formula  space group  functional  B_0 [GPa]  lab value
chalcopyrite ZnSiP2  I-42d  HSEsol  98  bulk modulus 97.5 GPa (powder)
monoclinic ZrO2  P21/c  r2SCAN+D4, Reuss's bound, as under hydrostatic pressure  162  bulk modulus 159 GPa (powder, 298 K, synchrotron X-ray diffraction under hydrostatic pressure)